DFT results

According to r2SCAN+D4, LiGe2Cl3 (P-3m1, No. 164) has a volume of 26.1 Å³ per atom.
According to r²SCAN, Rh4Be7 (P-6m2, No. 187) has a volume of 10.2 Å³ per atom.
At the r²SCAN level, Sr2HfTiN4 (P4mm, No. 99) shows a volume of 15.6 Å³ per atom.
At the r²SCAN level, Ti3Rh5 (Pbam, No. 55) shows a volume of 14.3 Å³ per atom. Measurements on it find a volume of 14.24 Å³/atom (diffraction).
According to r²SCAN, Yb2PdAg2Zn4 (P1, No. 1) has a volume of 17.8 Å³ per atom.
According to r2SCAN+rVV10, SrCu2GeSe4 (Ama2) has a volume of 23.1 Å³ per atom.
According to r2SCAN+rVV10, RbAlTe2 (I4/mcm, No. 140) has a volume of 34.0 Å³ per atom.
At the r²SCAN level, CeRu2Ga2B (P4/mmm, No. 123) shows a volume of 16.2 Å³ per atom.
According to r²SCAN, Na3Lu2(PO4)3 (C2/c) has a volume of 13.5 Å³ per atom.
At the r²SCAN level, CsAlSi2O6 (C2221) shows a volume of 16.5 Å³ per atom. In the lab, CsAlSi2O6 (I41/acd) shows a volume of 16.21 Å³/atom (diffraction).
According to r²SCAN, Cs2KCoF6 (Fm-3m) has a volume of 17.5 Å³ per atom.
At the r2SCAN+rVV10 level, Zn3SbBr3 (Pm, No. 6) shows a volume of 29.7 Å³ per atom.
According to PBEsol, Ca2Au (I4/mmm) has a volume of 28.1 Å³ per atom.
At the r²SCAN level, lutetium hexaboride (Pm-3m, No. 221) shows a volume of 9.6 Å³ per atom.
According to optB86b-vdW, silicon dibromide (Pnma, No. 62) has a volume of 32.3 Å³ per atom. Measurements on SiBr2 (C2/c) find a volume of 34.42 Å³/atom (250 K, diffraction).
At the r2SCAN+rVV10 level, CsCuCdTe2 (I-4m2) shows a volume of 31.4 Å³ per atom.